{"compound": "Al2SrSi2", "space_group": "#164", "method": "r2SCAN meta-GGA", "formation energy [eV/atom]": -0.36}
{"compound": "AlMoZr", "space_group": "#38", "method": "r2SCAN meta-GGA", "formation energy [eV/atom]": -0.37}
{"compound": "Sc3Se2S2", "space_group": "#12", "method": "DFT (PBEsol)", "formation energy [eV/atom]": -1.91}
{"compound": "Ba3Mn2O8", "space_group": "R-3m", "method": "r²SCAN+U", "formation energy [eV/atom]": -2.46}
{"compound": "Cu8Ni4Sr", "space_group": "#139", "method": "r2SCAN meta-GGA", "formation energy [eV/atom]": 0.01}
{"compound": "Ru8Al7PdO32", "space_group": "#2", "method": "r2SCAN meta-GGA", "formation energy [eV/atom]": -1.84}
{"compound": "CrNaSi2O6", "space_group": "#15", "method": "r²SCAN+U", "formation energy [eV/atom]": -2.83}
{"compound": "Sn2ZrO6", "space_group": "#162", "method": "r2SCAN meta-GGA", "formation energy [eV/atom]": -2.40}
{"compound": "GaZr2C MAX phase", "method": "r2SCAN meta-GGA", "formation energy [eV/atom]": -0.83}
{"compound": "TaZn2N3", "space_group": "#36", "method": "r2SCAN meta-GGA", "formation energy [eV/atom]": -0.69}
{"compound": "Zr2BN", "space_group": "R-3m", "method": "r2SCAN meta-GGA", "formation energy [eV/atom]": -1.29}
{"compound": "Zr3C2", "space_group": "#70", "method": "r2SCAN meta-GGA", "formation energy [eV/atom]": -0.89}
{"compound": "Ti4SiN3", "space_group": "#194", "method": "r2SCAN meta-GGA", "formation energy [eV/atom]": -1.63}
{"compound": "Sn2AgTe3", "space_group": "#164", "method": "r²SCAN+rVV10", "formation energy [eV/atom]": -0.22}
{"compound": "TiNiRh2", "space_group": "P4/mmm", "method": "r2SCAN meta-GGA", "formation energy [eV/atom]": -0.61}
{"compound": "Re4As5S4", "space_group": "#216", "method": "r²SCAN+rVV10", "formation energy [eV/atom]": -0.40}
{"compound": "B2 AlSc", "space_group": "#221", "method": "r²SCAN+rVV10", "formation energy [eV/atom]": -0.48}
{"compound": "ScS", "space_group": "#194", "system": "no spin", "method": "r2SCAN meta-GGA", "formation energy [eV/atom]": -2.06, "measured": "ScS (Fm-3m): formation enthalpy -413 kJ/mol (powder, 298 K, mass-loss Knudsen effusion)"}
{"compound": "Ti3Mn2O8", "space_group": "#212", "method": "r2SCAN meta-GGA", "formation energy [eV/atom]": -2.92}
{"compound": "TiLa2CaO6", "space_group": "#14", "method": "HSE06 hybrid DFT", "formation energy [eV/atom]": -3.41}
{"compound": "In4AsSe3", "space_group": "#139", "method": "r²SCAN+rVV10", "formation energy [eV/atom]": -0.50}
{"compound": "Ga7BiLa24O48", "space_group": "#8", "method": "r²SCANh", "formation energy [eV/atom]": -3.33}
{"compound": "Pt7TbGe2", "space_group": "#139", "method": "r2SCAN meta-GGA", "formation energy [eV/atom]": -0.72}
{"compound": "PtSrGe2", "space_group": "#71", "method": "r2SCAN meta-GGA", "formation energy [eV/atom]": -0.76}